First-principles data

formula & space group & case & method & remark & V/N [A^3/atom] & experiment \\
\hline
CuHg$_{2}$GaS$_{4}$ & #5 & - & SevenNet-l3i5 (machine-learned potential) & - & 22.8 & - \\
Ca$_{3}$Sc$_{3}$Si$_{2}$TaO$_{14}$ & #150 & - & PBEsol & - & 12.9 & - \\
In$_{2}$AlGaP$_{2}$As$_{2}$ & #35 & - & HSE06 & - & 24.1 & - \\
KScIn$_{2}$Br$_{6}$ & #146 & at 3 GPa & PBEsol & - & 28.9 & - \\
chalcopyrite AgInS2 & I-42d & +1.5% biaxial strain in the (001) plane & PET-OMAD-S (machine-learned potential) & - & 24.0 & unstrained AgInS2 (I-42d): volume = 24.16 Å³/atom (diffraction) \\
MgCd$_{4}$SSe$_{4}$ & #160 & - & PET-OMat-S (machine-learned potential) & - & 28.5 & - \\
Na$_{2}$AgAsSeS$_{3}$ & #8 & - & MACE-MPA-0 (machine-learned potential) & - & 25.1 & - \\
NaInAsH & P63mc & - & MACE-MPA-0 (machine-learned potential) & - & 22.0 & - \\
NpAu$_{2}$Sn$_{2}$ & #139 & - & OFR2 & not the ground state & 23.3 & - \\
RbNaSc$_{2}$S$_{4}$ & #187 & - & PBEsol & - & 21.6 & - \\
LaMg$_{5}$Ga$_{2}$ & #71 & - & SevenNet-0 (machine-learned potential) & - & 23.3 & - \\
K7In5Sb4O16 & P2 & - & SevenNet-0 (machine-learned potential) & - & 18.3 & - \\
MoCr$_{5}$AlGa & #25 & +1.2% biaxial strain in the (001) plane & PET-MAD-S 1.6 (machine-learned potential) & - & 12.6 & - \\
ZrTaN$_{2}$ & #51 & - & r2SCAN & - & 11.3 & - \\
Y$_{5}$InN$_{6}$ & #10 & - & PET-MAD-S 1.6 (machine-learned potential) & - & 14.4 & - \\
AgAlS$_{2}$ & #39 & - & PBEsol & - & 20.8 & AgAlS2 (P3m1): volume = 18.14 Å³/atom (diffraction) \\